Crystal, Space group, Case, expt., Theory, Remark, Result
Ni2GaAs, Pmn21, -, -, DFT (PBE), -, largest Ni–ligand distance in the first coordination shell 2.943 Å
SrPbSn2O6, P4/mmm, -, -, MACE-MPA-0 (machine-learned potential), -, bulk modulus B 141 GPa
HfGeSi2O8, P2, -, -, SevenNet-l3i5 (machine-learned potential), -, VRH shear modulus G 81.01 GPa; Hill-averaged Young's modulus 212.0 GPa; Poisson's ratio (Voigt–Reuss–Hill average) 0.308; polycrystalline longitudinal sound velocity 7.159 km/s; aggregate shear-wave velocity V_S 3.769 km/s; Debye temperature from elastic wave velocities 571.9 K
Heusler AuCuZn2, Fm-3m, +1% uniaxial strain along [111], unstrained AuCuZn2 (Fm-3m): volume 14.26 Å³/atom (diffraction), SevenNet-l3i5 (machine-learned potential), -, mean atomic volume 14.8 Å³ per atom
Ni3Al4, C2/m, -, -, LAK, doubtful: it includes the strain energy of another functional's geometry, formation energy -0.28 eV/atom
orthorhombic perovskite CaTiO3, -, +0.5% uniaxial strain along [001], -, rigid-ion Morse (force field), -, energy relative to the unstrained structure 0.217 meV per atom; uniaxial tensile stress (negative in compression) 1.259 GPa
double perovskite Ba2LiOsO6, -, -, -, HSE06 hybrid DFT, -, net magnetization 0.00 μ_B/atom
tetragonal K2AgF4, I4/mmm, +0.75% biaxial strain in the (110) plane, "unstrained K2AgF4 (Cmce): volume 17.95 Å³/atom (200 K, diffraction)", vdW-DF-C09, -, mean atomic volume 17.3 Å³ per atom
In2AlAs3, P3m1, -, -, PET-MAD-S 1.6+D3(BJ) (machine-learned potential), -, mean atomic volume 26.1 Å³ per atom
4H-SiC, -, +0.8% biaxial strain in the (0001) plane, unstrained SiC (R3m): volume 10.34 Å³/atom (diffraction), RPBE, -, mean atomic volume 10.8 Å³ per atom
orthorhombic YSc2N3, Cmcm, "-2.25% uniaxial strain along [010], other dimensions held", -, DFT (PBE), -, harmonic mean of the directional hole effective masses 0.349 m0; energy relative to the unstrained structure 4.724 meV per atom; uniaxial tensile stress (negative in compression) -4.607 GPa
triclinic AlBP2, P1, Cm order, -, DFT (PBE), doubtful: it includes the strain energy of another functional's geometry, energy relative to the P3m1 ordering -44.62 meV per atom
monoclinic YNbO4, P2_1, -0.8% biaxial strain in the (100) plane, unstrained YNbO4 (C2/c): optical gap 4.3 eV (luminescence excitation spectrum), HSE06@PBE, -, calculated min. direct gap 4.796 eV
Cd2SSe, P3m1, +0.8% biaxial strain in the (10-10) plane, -, DFT (PBE), -, harmonic mean of the directional hole effective masses 0.277 m0; energy relative to the unstrained structure 0.572 meV per atom; direction-averaged in-plane stress σ_ip (positive for tension) 0.559 GPa
HfTiN2, C2, -2.4% biaxial strain in the (001) plane, -, DFT (PBEsol), -, lattice parameter a 5.228 Å; unit-cell parameter b 9.055 Å; lattice parameter c 5.433 Å; crystal density 10.41 g/cm^3; ⟨d_NN⟩ 2.133 Å; shortest Hf–neighbor distance in the first coordination shell 2.159 Å
hexagonal Ba3SrNb2O9, P6_3/mmc, at 4 GPa, -, revPBE, -, electron effective mass m* 1.41 m0
trigonal Ge2VBiS5, P3m1, -, -, rVV10, -, lattice parameter a 3.848 Å; lattice parameter c 15.27 Å; crystal density 4.796 g/cm^3; ⟨d_NN⟩ 2.638 Å; shortest Ge–neighbor distance in the first coordination shell 2.698 Å; largest Ge–ligand distance in the first coordination shell 2.778 Å
trigonal InAlPAs, P3m1, "-2.4% biaxial strain in the (0001) plane, other dimensions held", -, DFT (PBE), -, min. optical phonon freq. at Γ (imag. as negative) 60.07 cm^-1
Bi3Sb3Se2STe6, -, "freestanding sheet, +4.5% uniaxial strain in its plane, at right angles to a shortest lattice vector", -, HSE06 hybrid DFT, -, calculated E_gap 1.14 eV
orthorhombic GaScBN3, Amm2, -, -, PET-MAD-S 1.6 (machine-learned potential), doubtful: it includes the strain energy of another functional's geometry, formation energy -0.68 eV/atom
tetragonal Al2PAs, P-4m2, -, -, HSE06@PBE, -, calculated E_gap 1.91 eV
trigonal InAl2P3, P3m1, -, -, PET-MAD-S 1.6 (machine-learned potential), -, mean atomic volume 22.2 Å³ per atom
trigonal GaAlNP, P3m1, -2% biaxial strain in the (0001) plane, -, PET-OMat-S+D3(BJ) (machine-learned potential), -, energy relative to the unstrained structure 7.684 meV per atom; direction-averaged in-plane stress σ_ip (positive for tension) -4.141 GPa
Li8GeO6, P63cm, -, -, rigid-ion Morse (force field), -, c44 43.51 GPa; Poisson's ratio (Voigt–Reuss–Hill average) 0.329; polycrystalline longitudinal sound velocity 7.855 km/s; aggregate shear-wave velocity V_S 3.962 km/s; Debye temperature from elastic wave velocities 622.6 K